- Ba2RuNbO6 (space group P4/mmm, No. 123): LDA (VWN) density of states within about 0.2 eV of the Fermi energy 0.418 states/eV per atom, spin polarization around the Fermi energy -7.88 %, maximum local spin moment 0.453 μB
- ordered Mg0.5Zn0.5Se (space group P3m1, No. 156): DFT-HSE06 theoretical band gap Eg 2.65 eV
- GaSb: DFT-PBE cell volume per atom 29.9 Å³ per atom
- epsilon-TiH2, +1.6% biaxial strain parallel to (001): PET-OMAD-S (machine-learned potential) cell volume per atom 7.0 Å³ per atom; vs experiment: unstrained TiH2 (I4/mmm): volume 7.25 Å³/atom (diffraction)